{"compound": "ThPtGe", "space_group": "P63mc", "method": "HSE", "mean atomic volume [Å3/atom]": 21.6}
{"compound": "TiSi2O6", "space_group": "Fdd2", "method": "r²SCAN", "mean atomic volume [Å3/atom]": 17.0}
{"compound": "MnCoSb2", "space_group": "P-3m1", "method": "r²SCAN", "formation energy per atom [eV/atom]": -0.17}
{"compound": "KCu2S2", "space_group": "I4/mmm", "method": "r2SCAN+rVV10", "volumetric mass density [g cm⁻³]": 4.09, "E_hull (compound itself excluded from the hull) [meV per atom]": -22, "E_coh [eV/atom]": 3.77, "DOS at the Fermi level [per eV per atom]": 0.58}
{"compound": "GdMoB3", "space_group": "P2_1/m", "method": "GGA-PBE", "mean atomic volume [Å3/atom]": 11.7}
{"compound": "CoF3", "space_group": "I4/mcm", "method": "r2SCAN+U", "maximum altermagnetic spin splitting [eV]": 0.32, "average AM spin splitting [eV]": 0.065, "E(lowest non-altermagnetic order) − E(lowest altermagnetic order) [meV per magnetic atom]": 56.7}
{"compound": "Rb2MgH4", "space_group": "Pnma", "method": "r²SCAN", "mean atomic volume [Å3/atom]": 20.5}
{"compound": "LiBa4HgTlF", "space_group": "Imm2", "system": "no spin", "method": "r²SCAN", "volumetric mass density [g cm⁻³]": 5.51, "E_coh [eV/atom]": 2.68, "DOS at the Fermi level [per eV per atom]": 0.81}
{"compound": "ScZr2Si3", "space_group": "Cmcm", "method": "GGA-PBE", "net spin moment [μ_B/atom]": 0.00}
{"compound": "Co2Si (dicobalt silicide)", "space_group": "Fm-3m", "method": "GGA-PBE", "maximum on-site magnetic moment [μB]": 0.27, "magnetization [T]": 0.17, "magnitude of the spin polarization at the Fermi level [%]": 50, "E(lowest non-FM order) − E(FM) [meV per magnetic atom]": 2}
{"compound": "Hg2OCl", "space_group": "P-1", "method": "r2SCAN+D4", "net spin moment [μ_B/atom]": 0.00}
{"compound": "Tl2CuNiCl6", "space_group": "P4/mmm", "method": "r²SCAN", "volumetric mass density [g cm⁻³]": 5.45, "E_hull (compound itself excluded from the hull) [meV per atom]": 41, "E_coh [eV/atom]": 3.05, "DOS at the Fermi level [per eV per atom]": 0.15}
{"compound": "hexagonal MnNiGe", "space_group": "P63/mmc", "method": "r²SCAN", "maximum on-site magnetic moment [μB]": 3.73, "magnetization [T]": 0.00, "magnitude of the spin polarization at the Fermi level [%]": 0.0, "E(lowest non-FM order) − E(FM) [meV per magnetic atom]": -17.5}
{"compound": "Na7Li", "space_group": "Pm-3", "method": "r²SCAN", "formation energy per atom [eV/atom]": 0.04}
{"compound": "TlLuOS", "space_group": "P-3m1", "method": "r2SCAN+rVV10", "mean atomic volume [Å3/atom]": 20.5}
{"compound": "RbMn3AlO8", "space_group": "R-3m", "system": "compare: structure", "method": "BEEF-vdW against the same structure", "BEEF-vdW excess energy over the more stable structure reported for the trial [meV per atom]": -3}
{"compound": "TlBi", "space_group": "P4/mmm", "method": "r²SCAN", "net spin moment [μ_B/atom]": 0.00}
{"compound": "2H-SiC", "space_group": "P63mc", "method": "GGA-PBE", "calculated energy gap [eV]": 2.31, "measured": "band gap 3.33 eV (optical)"}
{"compound": "PdSe2Br6", "space_group": "P-1", "method": "HSE", "calculated energy gap [eV]": 2.20}
{"compound": "Nb2NiBe3", "space_group": "P6_3/mmc", "method": "r²SCAN", "volumetric mass density [g cm⁻³]": 6.39, "E_coh [eV/atom]": 5.09, "DOS at the Fermi level [per eV per atom]": 0.562}
{"compound": "RbBi2IF6", "space_group": "Cmmm", "method": "r2SCAN+rVV10", "formation energy per atom [eV/atom]": -2.47}
{"compound": "Ω-U2Mo", "method": "GGA-PBE", "net spin moment [μ_B/atom]": 0.00}
{"compound": "Ce2O3", "space_group": "P-3m1", "method": "HSE", "calculated min. direct gap [eV]": 2.94, "measured": "optical gap 2.4 eV (at an unstated temperature, on a single crystal)"}
{"compound": "TlSrPbTaO6", "space_group": "P21", "method": "DD-r2SCANH with spin-orbit coupling", "calculated energy gap [eV]": 3.72}
{"compound": "KPd3Br7", "space_group": "R3", "method": "r2SCAN+rVV10", "formation energy per atom [eV/atom]": -0.56}
{"compound": "MgMnS2", "space_group": "Pbcn", "system": "transition: Néel", "method": "r2SCAN fit to orders", "T_N^MF (total-energy mapping) [K]": 365, "θ_CW (fit to energies of magnetic configurations) [K]": -455, "magnon bandwidth W from a fit to the energies of magnetic configurations [meV]": 40, "spin-wave speed c from a spin model fitted to the energies of magnetic orderings [km s⁻¹]": 18.0}
{"compound": "2H-WTe2", "space_group": "P63/mmc", "system": "no spin", "method": "r2SCAN+rVV10", "mean atomic volume [Å3/atom]": 25.7}
{"compound": "RhVO4", "space_group": "Cmmm", "method": "HSE", "calculated energy gap [eV]": 0.00}
{"compound": "RhHgPb", "space_group": "P4/mbm", "method": "GGA-PBEsol", "constant-volume pressure rise per kelvin at room temperature from DFT-PBEsol [MPa/K]": 3.78}
{"compound": "V5Re2B8", "space_group": "Immm", "method": "GGA-PBE", "mean atomic volume [Å3/atom]": 9.1}
{"compound": "BaSi3P2Se4", "space_group": "C2/c", "method": "HSE", "calculated min. direct gap [eV]": 2.57}
{"compound": "GaAlSb2Se6", "space_group": "Pmn2_1", "method": "r2SCAN+D3", "formation energy per atom [eV/atom]": -0.54}